First-principles data

CsSrBi in P63/mmc by r2SCAN+rVV10 → total magnetic moment per atom 0.0 μB per atom
Bi2Hf5S13 in C2/m by DFT-HSE06 → calculated electronic band gap 1.7 eV
Li3EuAg2 in P6/mmm by DFT-r2SCAN → max. atomic moment 6.94 μB, magnetization 0.69 T, absolute DOS spin polarization at E_F 28 %, energy gain of the FM state over the most stable alternative spin configuration 28 meV per magnetic atom
LiCuFe2Se4 in Pc, transition: Curie by PBE force theorem, Monte Carlo → magnetic ordering temperature T_C (force theorem) 1021 K
MgFeGe in P4/nmm by DFT-PBE → total magnetic moment per atom 0.0 μB per atom
β-copper gallium oxide by r2SCANh → average volume per atom 12 Å3/atom; vs expt.: volume = 11.90 Å³/atom (293 K, diffraction)
FeIrP in Pnma by DFT-r2SCAN → max. atomic moment 2.52 μB, magnetization 0.68 T, absolute DOS spin polarization at E_F 7 %, energy gain of the FM state over the most stable alternative spin configuration 24 meV per magnetic atom
monoclinic zirconia by r2SCANh → calculated minimum direct energy gap 5.09 eV, mass per unit volume 5.82 g/cm³, energy relative to competing phases -370 meV atom⁻¹; vs expt.: smallest direct gap = 5.3 eV (monoclinic, electron energy loss spectroscopy), density = 5.68 g/cm³ (α, monoclinic, 293 K)